Simulation summary

Crystal, Space group, Case, Functional, Volume [Å³ per atom], expt.
KO3Br, R3m, +2.4% biaxial strain in the (0001) plane, r2SCAN, 17.1, unstrained KO3Br (R3m): volume 16.95 Å³/atom (diffraction)
NaK₃F₄, #221, -, PBE, 18.5, -
zinc-blende ZnS, #216, -, PET-OMat-S+D3(BJ) (machine-learned potential), 19.5, volume 19.84 Å³/atom (diffraction)
InAgAu, #216, -, PET-OMat-S (machine-learned potential), 23.1, -
AlB2-type magnesium diboride, -, -, PBEsol, 9.5, volume 9.68 Å³/atom (diffraction)
NbHfC₂, #166, -, PBE, 11.7, -
wurtzite zinc monoselenide, #186, -, r2SCAN, 22.6, volume 22.39 Å³/atom (diffraction)
Cs₄I₃Cl, #229, -, PBEsol, 43.2, -
Al₂InN₃, #119, -3% equibiaxial strain in (001), optB88-vdW, 11.8, -
B2NAs, P-4m2, -, r2SCAN, 9.6, -
NiMoWTi, #216, -, PBEsol, 14.3, -
rock-salt HfC, Fm-3m, +1% biaxial strain in the (110) plane, PET-OMat-S (machine-learned potential), 12.7, -
LaRbO₂, #166, at 7.5 GPa, LDA, 17.4, LaRbO2 (R-3m) at ambient pressure: volume 19.82 Å³/atom (diffraction)
MgCdSSe, #160, -, MS2, 25.6, -
L12 ScAl3, Pm-3m, -3% biaxial strain in the (110) plane, revPBE, 16.8, -
B1 lithium chloride, -, -, LDA, 15.3, volume 17.00 Å³/atom (diffraction)
carborundum, #187, -, GFN1-xTB (tight binding), 11.7, "SiC (24-layer polytype, R3m): volume 10.37 Å³/atom (diffraction)"
rock-salt calcium monosulfide, #225, +0.8% equibiaxial strain in (111), LDA, 21.8, unstrained CaS (Fm-3m): volume 23.03 Å³/atom (diffraction)
hexagonal diamond Si, P63/mmc, -, modified Tersoff (force field), 20.1, Si (Fd-3m): volume 20.02 Å³/atom (diffraction)
Al₂AgLa, #129, -, PET-OMAD-S (machine-learned potential), 20.7, -
RuAl, #194, -, PBE, 14.1, RuAl (Pm-3m): volume 13.39 Å³/atom (diffraction)
HP3-silicon(IV) sulfide, -, -, PBEsol, 21.7, volume 21.34 Å³/atom (diffraction)
NiCuSn2, P-3m1, -, MACE-MPA-0 (machine-learned potential), 18.4, -
ZnO, F-43m, -2% uniaxial strain along [001], PET-MAD-S 1.6+D3(BJ) (machine-learned potential), 11.6, "unstrained ZnO (P63mc): volume 11.90 Å³/atom (298 K, diffraction)"